Calculated properties

Formula & Symmetry & Case & expt. & Method & Remark & Result \\
\hline
ordered Mg$_{0.5}$Hg$_{0.5}$Se & P3m1, No. 156 & - & - & GGA-PBEsol & doubtful: the gap is so narrow that the bands may be inverted & electron effective mass 0.04 electron masses \\
antifluorite Na$_2$Se & - & - & volume = 26.31 Å³/atom (diffraction) & PBE+D3 & - & volume 25.5 Å³ per atom \\
Zn$_2$CaP$_2$ & P-3m1, No. 164 & -2% axial strain in the [0001] direction & - & r²SCAN & - & hole mass (harmonic mean over directions) 0.248 m_e; energy relative to the unstrained cell 2.768 meV/atom; uniaxial stress, positive in tension -2.461 GPa \\
LiF & - & biaxially strained by -1% in the (111) plane & unstrained LiF (rock salt, Fm-3m): band gap = 13.7 eV (mostly low-temperature values) & WC & - & theoretical band gap 8.88 eV \\
ordered K$_{0.75}$Li$_{0.25}$ & Fm-3m, No. 225 & - & - & SCAN & - & density of states within about 0.4 eV of the Fermi level 0.651 states/eV per atom; energy of mixing from K and Li in the Im-3m structure 92.96 meV/atom \\
LiNO3 & R-3c, rhombohedral & - & - & GGA-PBEsol & doubtful & hole mass (harmonic mean over directions) 3.512 m_e \\
AlB2-type ScB2 & P6/mmm & - & - & WC & - & density of states within about 0.2 eV of the Fermi level 0.304 states/eV per atom; mean Fermi velocity 6.055 10⁵ m/s \\
CaGeO3 & R-3c & - & - & HSE06@PBE & - & theoretical smallest direct gap 4.647 eV \\